{"compound": "Cu2Co8Ni", "space_group": "No. 12", "method": "PBEsol+DMFT", "largest lasting moment of a d shell in the paramagnet [μB]": 1.048, "largest instantaneous moment of a d shell [μB]": 1.677, "mass enhancement of the quasiparticles": 2.742}
{"compound": "W2Co3Cu2Ni", "space_group": "No. 5", "method": "LAK", "density of states within about 0.4 eV of the Fermi level [states/eV per atom]": 0.545}
{"compound": "NH4At", "space_group": "No. 215", "system": "(110) surface, thickness t = 6.2 Å", "method": "SG4", "electron affinity [eV]": 2.31}
{"compound": "HfGeTe", "space_group": "No. 129", "system": "(100) surface, thickness t = 9.6 Å", "method": "rev-vdW-DF2", "density of states within about 0.2 eV of the Fermi level [states/eV per atom]": 0.327}
{"compound": "Sc5ZrP6", "space_group": "No. 12", "system": "(010) surface, thickness t = 16.7 Å", "method": "hybrid DFT (HSE06)", "density of states within about 0.2 eV of the Fermi level [states/eV per atom]": 0.159}
{"compound": "Au5Cu6Zn", "space_group": "No. 71", "system": "Ga_Au center (site 2 of 3), 1 of 15 replaced", "method": "DFT (PBEsol)", "density of states within about 0.4 eV of the Fermi level [states/eV per atom]": 0.297}
{"compound": "NbS", "space_group": "P3m1", "system": "Bi substituting for Nb, 1 in 18", "method": "hybrid DFT (HSE06)", "density of states within about 0.4 eV of the Fermi level [states/eV per atom]": 0.506}
{"compound": "SnSi5CGe5", "space_group": "Pmm2", "system": "neutral Si vacancy (site 1 of 5), 48-atom cell, from the pure elements", "method": "r²SCAN+SOC", "remark": "doubtful: it includes the strain energy of another functional's geometry", "defect formation energy [eV]": 2.64}
{"compound": "Fe7InN2", "space_group": "Fm-3m", "system": "P substituting for N, 1 in 8", "method": "MACE-MPA-0 (machine-learned potential)", "substitution energy [eV]": 0.31}
{"compound": "Cs2AgCuBr6", "space_group": "No. 139", "system": "(100) surface, thickness t = 7.4 Å", "method": "MACE-MPA-0 (machine-learned potential)", "surface energy [J/m2]": 0.08}
{"compound": "GaAlSeS", "space_group": "P-3m1", "system": "sheet, 1 layer", "method": "HSE06+BSE", "binding energy of the lowest direct exciton [eV]": 0.751, "energy of the lowest bright exciton [eV]": 2.704}
{"compound": "RhGa4", "space_group": "No. 114", "system": "(001) surface, thickness t = 13.0 Å", "method": "optB88-vdW", "density of states within about 0.2 eV of the Fermi level [states/eV per atom]": 0.305}
{"compound": "PdNb2Se6", "space_group": "No. 12", "system": "Vac_Se[0] center (site 2 of 3), relative to the pure elements, supercell of 27 atoms", "method": "DFT (r2SCAN)", "remark": "doubtful: it includes the strain energy of another functional's geometry", "defect formation energy [eV]": 2.09}
{"compound": "NbRh", "space_group": "No. 11", "method": "DFT (PBEsol)", "volume [Å³/atom]": 15.5, "observed": "NbRh (P4/mmm): volume = 15.38 Å³/atom (diffraction)"}
{"compound": "ordered Sn0.5Ge0.5Bi2Se4", "space_group": "No. 8", "system": "2D sheet, 1L", "method": "HSEsol", "remark": "doubtful", "ionization energy [eV]": 6.04}
{"compound": "Y3Co3In", "space_group": "No. 63", "system": "Cd_In center, 1 of 6 replaced", "method": "DFT (PBEsol)", "substitution energy [eV]": 0.49}
{"compound": "Y3WO7", "space_group": "C2221", "system": "S substituting for O (site 2 of 5), 1 in 28", "method": "DFT (PBEsol)", "substitution energy [eV]": 4.05}
{"compound": "Ti3Ir2NiGa3", "space_group": "P-62m", "system": "(10-10) surface, 18.4 Å film", "method": "DFT (r2SCAN)", "work function [eV]": 4.32}
{"compound": "Fe4Zn3", "system": "thin (001)-oriented layer, roughly 10 Å in thickness, a {100} face of the cubic parent, outermost zinc substituted with indium", "method": "WC", "net moment [μB/atom]": 1.20}
{"compound": "Ti2Ru3Al", "space_group": "No. 123", "system": "(101) surface, thickness t = 8.6 Å", "method": "PBEsol+DMFT", "largest lasting moment of a d shell in the paramagnet [μB]": 0.104, "largest instantaneous moment of a d shell [μB]": 1.572, "mass enhancement of the quasiparticles": 1.137}
{"compound": "Hf5Sn4", "space_group": "No. 193", "system": "Vac_Hf[0] center (7-fold site), 36-atom supercell", "method": "DFT (PBEsol)", "density of states within about 0.4 eV of the Fermi level [states/eV per atom]": 0.609}
{"compound": "Zr5Fe4Co", "space_group": "No. 123", "system": "(110) surface, thickness t = 8.9 Å", "method": "DFT (r2SCAN)", "remark": "doubtful", "work function [eV]": 4.13}
{"compound": "MgIrZn", "system": "thin (110)-oriented layer, ~9 Å thick, outermost Mg replaced by In", "method": "DFT (PBEsol)", "density of states within about 0.2 eV of the Fermi level [states/eV per atom]": 0.578}
{"compound": "CsScS2", "space_group": "R3m", "method": "DFT (PBEsol)", "volume [Å³/atom]": 24.9}